Computed values

| Crystal | Space group | Case | experiment | Method | Remark | Result |
|---|---|---|---|---|---|---|
| NiPtCoFe | Pmmm | - | - | PBEsol | - | lattice constant a 3.585 Å; lattice constant b 3.607 Å; lattice constant c 3.686 Å; density 12.84 g/cm³; mean distance to the nearest neighbour 2.543 Å |
| TiSi | Cmmm | - | - | optB88-vdW | - | density of states within about 0.2 eV of the Fermi level 0.595 states/eV per atom |
| W4S7Se | P3m1 | uniaxial [11-20] strain of -1% | - | rev-vdW-DF2 | - | computed band gap 0.83 eV |
| AuPtCs2H6 | Fm-3m | - | - | revPBE | doubtful: it includes the strain energy of another functional's geometry | formation energy -0.11 eV/atom |
| GeSiO4 | F-43m | constrained to the HfSiO4 lattice | - | RPBE | - | lowest optical phonon at the zone centre (negative if imaginary) 96.53 cm⁻¹ |
| AuTlNP | R3m | at 3 GPa | - | PBEsol | - | volume 18.6 Å³/atom |
| orthorhombic tridymite (SiO2) | C2221 | - | a = 5.034, b = 8.755, c = 8.212 Å (diffraction, on the paper's own axes), density 2.26 g/cm³ (α-tridymite, natural mineral) | PBEsol | - | lattice constant a 4.990 Å; lattice constant b 8.840 Å; lattice constant c 8.322 Å; density 2.174 g/cm³; mean distance to the nearest neighbour 1.614 Å; shortest distance from Si to its first shell of neighbours 1.609 Å |
| ZnBaOS | Cmcm | uniaxial [100] strain of -2% | unstrained ZnBaOS (Cmcm): volume 19.47 Å³/atom (240 K, diffraction) | MACE-MPA-0 (machine-learned potential) | - | volume 20.1 Å³/atom |
| cubic BaZrO3 | Pm-3m | - | volume 14.73 Å³/atom (diffraction) | PBE | - | volume 15.1 Å³/atom |
| GeSn4C | P3m1 | - | - | PET-OMAD-S (machine-learned potential) | - | shear modulus (Hill average) 17.16 GPa; Young's modulus (Hill average) 46.58 GPa; elastic constant C11 69.70 GPa; elastic constant C12 39.97 GPa; elastic constant C13 42.92 GPa; elastic constant C33 110.0 GPa |
| In5PSb4 | R3m | uniaxial [0001] strain of -0.75% | - | PBE | - | energy relative to the unstrained cell 0.413 meV/atom; uniaxial stress, positive in tension -0.505 GPa |
| AgScS2 | R3m | - | - | mBJ | - | hole mass (harmonic mean over directions) 0.641 m_e |